Computed values

lanthanum manganese oxide La4Mn3O12 (No. 87); DFT-PBEsol; V/N: 11.6 Å^3/atom
sodium palladium carbide Na2PdC2 (No. 58); DFT-r2SCAN; shear modulus: 22 GPa; elastic modulus (E): 56 GPa
manganese iron tantalum oxide MnFeTaO6 (No. 113), transition: Néel; r2SCAN fit to orders; Weiss temperature θ from a fit to spin-configuration energies: -525 K; spin-wave bandwidth from exchange constants fitted to magnetic orderings: 71 meV; spin-wave velocity (total-energy mapping): 13.7 km/s
Mn3Bi2 (Ibam); DFT-r2SCAN; total magnetic moment per atom: 1.01 μB per atom
LuSbTe (No. 129); r2SCAN+rVV10; V/N: 26.7 Å^3/atom
potassium mercury oxide K2HgO2 (No. 139); DD-r2SCANH with spin-orbit coupling; offset of the lowest direct gap above the band gap computed with DD-r²SCANH: 0.33 eV
scandium beryllium germanide Sc6Be16Ge7 (No. 174); DFT-r2SCAN; heat of formation: -0.36 eV/atom
Ti2Mn2BeZn intermetallic (No. 12), double counting: fixed, kelvin: 600; PBEsol+DMFT at 600 K with a fixed double counting, paramagnetic; band gap of the paramagnetic state from DMFT: 0.0 eV; correlation-induced mass enhancement calculated with DMFT: 1.8; coefficient of the T-linear electronic heat capacity per formula unit in DMFT: 31.3 mJ/(mol K²); largest long-time local moment (z component, paramagnetic DMFT): 1.1 μ_B; maximum DMFT instantaneous local moment √⟨m_z²⟩: 2.39 μ_B
ordered Hg0.5Cd0.5Se (No. 15); r2SCAN+rVV10; lightest principal electron mass: 0.22 m_e; maximum directional electron effective mass: 0.43 m_e; electron effective mass for density of states calculations: 0.35 m_e; splitting between the lowest and next conduction bands at the conduction band minimum: 1.79 eV; smallest vertical gap to the next band up among states near the conduction band edge: 1.41 eV; magnitude of the exchange splitting of the conduction band edge: 0.00 eV
YSiB2 (No. 55); DFT-r2SCAN; V/N: 14.2 Å^3/atom
Fe2NiGa intermetallic (No. 74); DFT-PBE; maximum atomic magnetic moment μ_max: 2.64 μ_B; magnetisation μ_0M: 1.18 T; magnitude of the spin polarization at the Fermi level: 8 %; energy of the lowest non-ferromagnetic order relative to the ferromagnetic state: 164 meV per magnetic atom; vs experimental value: Fe2NiGa (inverse Heusler, Hg2CuTi type, F-43m): saturation moment per atom = 1.222 μB (SQUID magnetometry)
Fe2B2O5 (No. 2); DFT-r2SCAN; maximum atomic magnetic moment μ_max: 3.37 μ_B